With r²SCAN, we obtain for BiScO3 (R3c) (on the lattice of BiFeO3) a computed VBM–CBM gap of 3.5 eV.

Calculations on YAl₂Si₂ (P3̄m1) with PET-OMat-S (machine-learned potential) yield an average volume per atom of 20 Å³ per atom. In experiments on YAl2Si2 (P-3m1), the volume is 20.06 Å³/atom (diffraction).